## In₄Co₆AgAu (P3m1)
DFT-PBEsol results
mean atomic volume: 14.7 Å^3/atom

## Y4ZnPdAu2Al8 (Cm), -1.5% uniaxial strain along [001]
DFT-PBEsol results
mean atomic volume: 18.6 Å^3/atom

## RuNiIr₆ (Cmmm), (001) plane strained biaxially by +1.2%
DFT-PBEsol results
mean atomic volume: 13.8 Å^3/atom

## Ga₂AlAg₃S₆ (P31c)
DFT-PBEsol results
mean atomic volume: 18.2 Å^3/atom

## InGeTe₂ (P4/mmm)
PET-MAD-S 1.6 (machine-learned potential) results
mean atomic volume: 28.4 Å^3/atom

## kawazulite (Bi₂Te₂Se), under uniaxial strain of +1.5% in the [112̄0] direction
HSE06+D3 results
mean atomic volume: 32.7 Å^3/atom

## Zr₄HfC₄O (I4/mmm)
SevenNet-l3i5 (machine-learned potential) results
mean atomic volume: 12.9 Å^3/atom

## copper hydride (CuH) (P6₃mc)
optB88-vdW results
mean atomic volume: 8.3 Å^3/atom
observed: volume 8.36 Å³/atom (diffraction)

## In₄NP₂Sb (P3m1), P3m1 atomic arrangement with 20% mixed pairs
DFT-r2SCAN results
mean atomic volume: 25.1 Å^3/atom

## PtTiSe₂Te₂ (P3̄m1)
r²SCAN+rVV10 results
mean atomic volume: 24.3 Å^3/atom

## Ag₂Cu₃Pd₄ (Immm)
PET-MAD-S 1.6 (machine-learned potential) results
mean atomic volume: 14.4 Å^3/atom

## VGaMn₃Se₈ (R3m), (0001) plane strained biaxially by -1%
MACE-MPA-0 (machine-learned potential) results
mean atomic volume: 21.1 Å^3/atom

## CdPbSe₂ (P3m1), at p = 4 GPa
DFT-r2SCAN results
mean atomic volume: 30.7 Å^3/atom

## Na5FCl4 (I4/mmm)
SevenNet-l3i5+D3(BJ) (machine-learned potential) results
mean atomic volume: 21.9 Å^3/atom

## distrontium iridium tetroxide (Sr₂IrO₄) (I4/mmm), at p = 15 GPa
DFT-r2SCAN results
mean atomic volume: 12.9 Å^3/atom
observed: Sr2IrO4 (I41/acd) at ambient pressure: volume 13.89 Å³/atom (diffraction)

## tetragonal cesium tin bromide, (001) plane strained biaxially by +1.5%
PET-OMat-S (machine-learned potential) results
mean atomic volume: 41.6 Å^3/atom

## WTa2S2Se4 (Cm)
r²SCAN+D3(BJ) results
mean atomic volume: 20.7 Å^3/atom

## Hf5Zr3Pt2Cu2 (Cm), at 6 GPa
PET-MAD-S 1.6 (machine-learned potential) results
mean atomic volume: 18.3 Å^3/atom

## C₇H₃F₂N (P2₁/m), at p = 1.5 GPa
r²SCAN+D3(BJ) results
mean atomic volume: 10.3 Å^3/atom
observed: C7H3F2N (P21/m) at ambient pressure: volume 11.80 Å³/atom (172 K, diffraction)

## CuCsBr₂I (I4/mmm)
PET-OMAD-S (machine-learned potential) results
mean atomic volume: 31.7 Å^3/atom

## C₁₈H₁₂CuS₁₂ (P1̄)
DFT (LDA) results
mean atomic volume: 11.3 Å^3/atom
observed: volume 12.90 Å³/atom (293 K, diffraction)

## LiH₃N₃C₃S₃Cl (R3m)
DFT-r2SCAN results
mean atomic volume: 16.3 Å^3/atom

## SnTiZrS₆ (R3̄), R3̄ atomic arrangement with 0% mixed pairs
rev-vdW-DF2 results
mean atomic volume: 21.6 Å^3/atom

## Sn₃Te₄ (R3̄m)
r²SCAN+rVV10 results
mean atomic volume: 32.1 Å^3/atom